Calculated properties

formula  space group  system  functional  remark  result  expt.
silver niobium oxide (AgNbO3)  R-3  -  HSE06  -  calculated minimum vertical band gap 3.963 eV  AgNbO3 (Pbcm): optical gap 2.8 eV (roughly, at an unstated temperature, by optical absorption, on a polycrystal)
indium vanadium oxide (InVO4)  Cmcm  at 15 GPa  HSE06  -  calculated minimum vertical band gap 3.943 eV  -
barium osmium nitride (Ba2OsN2)  I4/mmm  -  HSE06  -  calculated minimum vertical band gap 1.011 eV  -
AuAlSiO4  I-4  -  HSE06  -  calculated minimum vertical band gap 2.665 eV  -
indium selenide (InSe)  P6_3mc  -  evGW0@r2SCAN  -  calculated minimum vertical band gap 1.315 eV  InSe (rhombohedral, R3m): smallest direct gap 1.35 eV
B2Se3  P3_121  -  r2SCAN  -  calculated minimum vertical band gap 2.059 eV  -
C6H3Cl3  C2/c  biaxial ε∥ = -0.8%, (001) plane  r2SCAN+rVV10  -  calculated minimum vertical band gap 3.853 eV  -
Yb2H3Br  P-3m1  -  HSE06  4f levels left out  calculated minimum vertical band gap 3.061 eV  -
ordered HfS1.5Te0.5  C2/m  +2% axial strain along [010] at fixed cross-section  HSE06+D3(BJ)  -  calculated minimum vertical band gap 0.913 eV  -
pyrite-type GeN2  -  -3% axial strain along [111] at fixed cross-section  evGW@r2SCAN  -  calculated minimum vertical band gap 5.365 eV; median optical transition energy 10.99 eV  -
lead cadmium tin selenide (Pb2CdSnSe4)  P3m1  at the lattice parameters of Pb2CdZnSe4  HSE06  -  calculated minimum vertical band gap 1.451 eV  -
Ag3NO4  P-43m  -  HSE06  doubtful  calculated minimum vertical band gap 2.370 eV  -
C10H6N4O4  Fmmm  -  LDA  -  calculated minimum vertical band gap 1.924 eV  -
ordered In0.5Ga0.5P  P3m1  -  r2SCAN  -  calculated minimum vertical band gap 1.027 eV  In0.5Ga0.5P (alloy, F-43m): band gap 1.9 eV (295 K)
Cs2GeClBr5  I4mm  -  CAM-B3LYP  -  calculated minimum vertical band gap 5.002 eV  -
LaCrSe3  R-3  -  r2SCAN+rVV10  -  calculated minimum vertical band gap 0.252 eV  -
ordered InAs0.25Sb0.75  I-42m  at the lattice parameters of Ga4AsSb3  evGW0@r2SCAN  -  calculated minimum vertical band gap 1.265 eV  -
ordered Ti0.5Zr0.5O2  C2/m  at the lattice parameters of TiWO4  HSE06  -  calculated minimum vertical band gap 5.118 eV  unstrained Ti0.5Zr0.5O2 (alloy, Pbcn): band gap 3.65 eV (diffuse reflectance at room temperature)
ordered ZrS0.8Se1.2  P3m1  -  HSE06+D3(BJ)  -  calculated minimum vertical band gap 1.742 eV  -
magnesium hafnium tin oxide (Mg2Hf2SnO8)  C2/m  -  GW (G0W0@r2SCAN)  -  calculated minimum vertical band gap 6.085 eV  -
C18H10Se4  P-1  -  HSE06+D3(BJ)  -  calculated minimum vertical band gap 1.294 eV; orientationally averaged effective hole mass (harmonic average) 0.619 mₑ  -
zinc tin telluride (Zn4SnTe5)  Imm2  -  r2SCAN  -  calculated minimum vertical band gap 1.505 eV  -
PbBiAsS5  P-1  -  HSE06  -  calculated minimum vertical band gap 2.436 eV; Voigt–Reuss–Hill shear modulus 14.49 GPa; Young's modulus (Voigt–Reuss–Hill average) 33.83 GPa; νH 0.168; longitudinal wave speed cL in a polycrystal 2.673 km s⁻¹; polycrystalline transverse sound velocity 1.690 km s⁻¹  -
Ca5B3O9F  Cm  -  HSEsol  -  calculated minimum vertical band gap 5.852 eV; median optical transition energy 12.21 eV  -
Ga5Al3Se5S3  P3m1  at 1.5 GPa  LDA  -  calculated minimum vertical band gap 1.199 eV  -
cesium scandium iodide (Cs2ScI5)  P4/mmm  under uniaxial strain of +1.5% in the [001] direction  LAK  -  calculated minimum vertical band gap 2.257 eV  -
CS2  Pa-3  -0.8% biaxial strain in the (001) plane  SOGGA11-X  -  calculated minimum vertical band gap 6.121 eV  -
Sr2TaNbN2O4  P4cc  at 2.5 GPa  mTASK  -  calculated minimum vertical band gap 2.296 eV  -
C20H24N4O10  P-1  -  evGW@r2SCAN  -  calculated minimum vertical band gap 5.124 eV  -
UCdO4  Cmmm  +2.4% uniaxial strain along [001]  PBEsol+U+SOC  -  calculated minimum vertical band gap 2.492 eV  -
Cs3SO4F  P-43m  -  PBEsol+D3  -  calculated minimum vertical band gap 4.716 eV  -
copper niobium oxide (CuNbO3)  C2/m  +1.5% axial strain along [001] at fixed cross-section  HSE06  -  calculated minimum vertical band gap 2.285 eV  unstrained CuNbO3 (C2/m): smallest direct gap 2.09 eV (powder, diffuse reflectance)